DFT results

formula; space group; case; functional; remark; volume [Å³ per atom]; experimental value
Ba₄AlSn₃; Pmm2; biaxially strained by +3.6% in the (001) plane; RPBE; -; 43.3; -
Cu2CdSnO4; C2/m; -2% biaxial strain in the (001) plane; PET-MAD-S 1.6 (machine-learned potential); -; 13.7; -
lanthanum tantalate; P-4m2; -; DFT (r2SCAN); -; 12.5; LaTaO4 (Cmc21): volume = 13.63 Å³/atom (diffraction)
ScGe2InTe5; P3m1; -0.5% biaxial strain in the (0001) plane; rVV10; -; 30.1; -
BiSbSe3; R3m; -; PBEsol+D3(BJ); -; 25.6; -
TiRuO₃; R3c; at 7.5 GPa; DFT (r2SCAN); -; 10.0; -
Sn₄Si₄C₅Ge₃; P3m1; at 3 GPa; rev-vdW-DF2; -; 16.7; -
In₂AuSb₃; Cm; Imm2-ordered; PET-OMat-S (machine-learned potential); -; 34.3; -
PbMgSeTe; R3m; -; PET-OMat-S (machine-learned potential); -; 28.1; -
strontium magnesium tungstate; I4/m; biaxially strained by +1% in the (001) plane; PET-OMat-S (machine-learned potential); -; 13.0; -
CsCl-type InLa; Pm-3m; -; DFT (r2SCAN); -; 31.0; -
TiCrCSi; R3m; at 6 GPa; PET-MAD-S 1.6 (machine-learned potential); -; 11.3; -
Mn₃Pd₂Ni₂; R3m; -; MACE-MPA-0 (machine-learned potential); not the ground state; 12.9; -
Si2CGe; Cm; -; DFT (PBEsol); -; 15.0; -
HgZnPI; Pmm2; -; PET-OMAD-S (machine-learned potential); -; 28.0; -
α-gallium phosphate; P3₁21; -; DFT (PBE); -; 13.6; volume = 12.60 Å³/atom (173 K, diffraction)
yttrium niobate; P2₁; at 6 GPa; SevenNet-0 (machine-learned potential); -; 12.0; YNbO4 (C2/c) at ambient pressure: volume = 12.22 Å³/atom (diffraction)
Ti₃VO₈; Cm; biaxially strained by -0.5% in the (001) plane; MACE-MPA-0 (machine-learned potential); -; 11.7; -
Ni₃CuIn₂; P-6m2; at 6 GPa; DFT (PBEsol); -; 13.2; -
VCoGe; P6₃/mmc; -; DFT (PBEsol); -; 12.1; -
wurtzite zinc sulfide; -; hexagonal wurtzite as starting point; DFT (PBEsol); -; 19.1; volume = 19.81 Å³/atom (diffraction)
Gd₂SnGe₆; C2/m; -; PBE+U; -; 22.8; -
LiCuCl₂; P4/mmm; -; DFT (PBE); -; 16.9; -
Pb₂BiNbO₆; Amm2; biaxially strained by -3% in the (010) plane; DFT (r2SCAN); -; 16.5; -
Ca₂H₂ClBr; P4mm; biaxially strained by -3% in the (001) plane; PBE+D3(BJ); -; 17.5; -
rock salt lead selenide; Fm-3m; at 2 GPa; DFT (PBE); -; 28.9; PbSe (Fm-3m) at ambient pressure: volume = 28.71 Å³/atom (diffraction)
La₂AuGe₃Si₃; Amm2; at 1 GPa; PET-MAD-S 1.6 (machine-learned potential); -; 21.5; -
bismuth monotelluride; P-3m1; biaxially strained by +2.4% in the (0001) plane; PET-OMAD-S+D3(BJ) (machine-learned potential); -; 32.0; unstrained BiTe (P-3m1): volume = 33.94 Å³/atom (diffraction)
niobium nitride; Fm-3m; -; PW91; -; 10.8; volume = 10.52 Å³/atom (diffraction)
gallium; Fmmm; -; PBE+D3(BJ); -; 18.6; Ga (Cmcm): volume = 18.68 Å³/atom (257 K, diffraction)
Hf3VN4; Pm-3m; -; DFT (PBEsol); doubtful; 10.8; -
ZrMoO₅; Pm; biaxially strained by +0.5% in the (010) plane; DFT (PBE); -; 14.2; -